With DFT (LDA), we obtain for RhAsSe3 in C2/m a calculated band gap of 0.00 eV.
Calculations on an isolated sheet of Bi4AsTe4Cl in No. 12 (thickness of 2 layers) with DFT (LDA) yield a calculated band gap of 0.00 eV.
Calculations on the (110) indium monoantimonide-I surface (7.0 Å thick film) with DFT-PBE yield a calculated band gap of 0.33 eV. Experimentally, bulk InSb (zinc blende, F-43m) has a band gap of 0.24 eV.
Calculations on NbSn2S3Se3 in P3m1 with PBE+D3(BJ) yield a calculated band gap of 0.00 eV.
With DFT-PBE, we obtain for a (10-10)-oriented film of CuAuSb2 (t ≈ 11 Å, outermost Sb atoms replaced with Pb) a calculated band gap of 0.00 eV.
Calculations on the (0001) hexagonal trisodium antimonide surface in No. 194 (18.9 Å thick film) with hybrid DFT (HSE06) yield a calculated band gap of 1.12 eV. Experimentally, bulk Na3Sb (α, P63/mmc) has a band gap of 1.1 eV.
Calculations on an isolated sheet of ordered MoS1.5Se0.5 in No. 12 (thickness of 2 layers) with optB88-vdW yield a calculated band gap of 1.04 eV. Experimentally, MoS1.5Se0.5 (alloy, P63/mmc) has an optical gap of 1.79 eV (1 layer, photoluminescence).
Calculations on In3ScO6 in No. 146 with r2SCAN+rVV10 yield a calculated band gap of 2.73 eV.
Calculations on the (10-10) tantalum(IV) carbide surface in No. 186 (14.7 Å thick film) with DFT-PBEsol yield a calculated band gap of 0.00 eV.
Calculations on the (100) Al2B3N5 surface in No. 5 (12.5 Å thick film) with DFT-PBE yield a calculated band gap of 3.54 eV.
Calculations on the (100) lithium calcium orthosilicate surface in No. 121 (12.6 Å thick film) with DFT-PBEsol yield a calculated band gap of 3.92 eV.
With HSE06@PBE, we obtain for an isolated sheet of ordered AlSe0.5S0.5 in No. 186 (thickness of 2 layers) a calculated band gap of 2.41 eV.